r2SCAN meta-GGA predicts that C$_{4}$Nb$_{2}$TaV (space group I-4m2) has a calculated bandgap energy of 0.00 eV.

SCAN predicts that Ag2PtCl6 (space group Fm-3m) (on the lattice of K2PtCl6) has a calculated minimum vertical band gap of 2.026 eV.

DFT (PBE) gives MgO (space group Fm-3m) a calculated minimum vertical band gap of 4.217 eV. Measurements on it find a band gap of 8.0 eV (rock-salt, approximate value).

DFT (PBEsol) predicts that CMgN$_{2}$ (space group R-3m) (under biaxial strain of -1.2% in the (0001) plane) has a mean atomic volume of 10.6 Å³ per atom.

DFT (PBEsol) gives AsB$_{2}$Sb (space group P-4m2) a frequency of the lowest Γ-point optical mode (negative values denote imaginary frequencies) of 153.4 cm^-1, a mean phonon thermal conductivity κ$_{ph}$ at a temperature of 300 K of 294.8 W/(m K), a lattice thermal conductivity perpendicular to the c axis at room temperature of 340.5 W/(m K), a κ$_{L}$,c(300 K) of 203.4 W/(m K) and a Tr(κ$_{L}$)/3 at room temperature with zero isotopic mass variance of 386.5 W/(m K).

DFT (PBEsol) predicts that BGaP$_{2}$ (space group P3m1) has an a-axis length of 3.488 Å, a lattice parameter c of 5.907 Å, a ρ of 3.801 g/cc, a nearest-neighbor distance averaged over all atoms of 2.074 Å, a shortest P–neighbor distance in the first coordination shell of 1.974 Å and a distance from P to its farthest first-shell neighbor of 2.332 Å.

PET-OMat-S (machine-learned potential) predicts that Li (space group Im-3m) has a mean atomic volume of 20.2 Å³ per atom. As measured, it has a volume of 21.63 Å³/atom (293 K, diffraction).

DFT (PBEsol) predicts that K3AuO (space group Pm-3m) (at 3 GPa) has a mean atomic volume of 25.3 Å³ per atom. Measurements on K3AuO (Pm-3m) at ambient pressure find a volume of 28.78 Å³/atom (diffraction).

DFT (PBE) gives CdO (space group Fm-3m) (pressurized to 8 GPa) a mean atomic volume of 13.0 Å³ per atom. In experiments on CdO (Fm-3m) at ambient pressure, the volume is 12.94 Å³/atom (diffraction).

DFT (PBEsol) gives InGaN2 (space group R-3m) an elastic stiffness constant C$_{33}$ of 413.6 GPa, an elastic stiffness constant C$_{44}$ of 108.3 GPa, a VRH Poisson's ratio of 0.300, a longitudinal sound velocity v$_{l}$ (polycrystalline) of 6.328 km s⁻¹, a transverse elastic wave velocity in the polycrystal of 3.381 km s⁻¹ and an elastic Debye temperature θ$_{D}$ of 505.8 K.

DFT-LDA predicts that Cd$_{3}$Se$_{2}$Te (space group P-3m1) has a heat of formation of -0.37 eV atom⁻¹.

r2SCAN meta-GGA predicts that AlNbRhRu (space group P4mm) has an a-axis length of 3.007 Å, a lattice parameter c of 6.434 Å, a ρ of 9.245 g/cc and a nearest-neighbor distance averaged over all atoms of 2.614 Å.

PET-MAD-S 1.6 (machine-learned potential) gives c-BN (pressurized to 4 GPa) a mean phonon thermal conductivity κ$_{ph}$ at a temperature of 300 K of 907.1 W/(m K) and a Tr(κ$_{L}$)/3 at room temperature with zero isotopic mass variance of 1765 W/(m K). In the lab, BN (cubic, F-43m) at ambient pressure shows a thermal conductivity of 6 W/(cm K) (polycrystal).

DFT (PBE) gives CdSSeZn (space group P3m1) an orientationally averaged effective hole mass (harmonic average) of 0.264 m₀.

r2SCAN meta-GGA predicts that N$_{4}$Nb$_{2}$TaZr (space group P4mm) has a ρ of 9.678 g/cc, a nearest-neighbor distance averaged over all atoms of 2.215 Å, an a-axis length of 3.114 Å, a lattice parameter c of 9.095 Å and a ⟨d$_{NN}$⟩ (Zr site, 6-fold coordination) of 2.244 Å.

DFT (PBEsol) gives AlInN$_{2}$ (space group R3m) (under biaxial strain of +1.5% in the (0001) plane) an a-axis length of 3.350 Å, a lattice parameter c of 16.28 Å, a ρ of 5.344 g/cc, a nearest-neighbor distance averaged over all atoms of 1.963 Å, a shortest N–neighbor distance in the first coordination shell of 1.866 Å and a distance from N to its farthest first-shell neighbor of 2.180 Å.

DFT (PBEsol) predicts that GeO$_{2}$ (space group P4$_{2}$/mnm) (lattice parameters set to OsO$_{2}$ values) (remark: without LO-TO splitting) has a highest Γ-point phonon frequency of 678 cm^-1. In experiments on unstrained GeO2 (rutile, P42/mnm), the highest zone-centre phonon is 870 cm⁻¹ (single crystal, nonpolarized backscattering Raman).

TPSS gives NaSbF6 (space group Fm-3m) (+3% uniaxial strain along [111], other dimensions held) an E$_{strain}$ of -0.948 meV/atom and an axial stress under uniaxial loading (tensile positive) of 0.786 GPa.

DFT (PBEsol) predicts that hexagonal La$_{2}$O$_{2}$S (pressurized to 8 GPa) (remark: without LO-TO splitting) has a highest Γ-point phonon frequency of 423 cm^-1.

PET-OMAD-S (machine-learned potential) predicts that Ge$_{5}$Si (space group I-4m2) has an isotropic shear modulus μ (Hill approximation) of 41.94 GPa, an isotropic Young's modulus in the Voigt–Reuss–Hill (VRH) scheme of 104.5 GPa, an elastic stiffness constant C$_{11}$ of 131.3 GPa, an elastic stiffness constant C$_{12}$ of 26.81 GPa, an elastic stiffness constant C$_{13}$ of 48.32 GPa and an elastic stiffness constant C$_{33}$ of 107.2 GPa.

DFT-LDA gives NbP (space group P-6m2) a product of resistivity and electron mean free path in the ab plane of 41.90 10⁻¹⁶ Ω m² and a c-axis resistivity scaling figure of merit (ρ$_{0λ}$) of 28.63 10⁻¹⁶ Ω m².

DFT (PBE) predicts that griceite (FLi) (under uniaxial strain of +0.5% in the [001] direction) has a calculated minimum vertical band gap of 8.660 eV. As measured, unstrained FLi (Fm-3m) has a band gap of 13.6 eV (direct).

PET-OMAD-S (machine-learned potential) gives MgPb$_{3}$Se$_{4}$ (space group Pm-3m) an isotropic shear modulus μ (Hill approximation) of 25.55 GPa, an isotropic Young's modulus in the Voigt–Reuss–Hill (VRH) scheme of 65.65 GPa, a highest Γ-point phonon frequency of the simulation cell of 102.9 cm^-1, a VRH Poisson's ratio of 0.285, a longitudinal sound velocity v$_{l}$ (polycrystalline) of 3.377 km s⁻¹ and a transverse elastic wave velocity in the polycrystal of 1.852 km s⁻¹.

DFT (PBEsol) predicts that GaInN$_{3}$Sc (space group P3m1) (under biaxial strain of +2.25% in the (0001) plane) (remark: doubtful) has a strain component in the direction normal to (0001) of -1.129 %.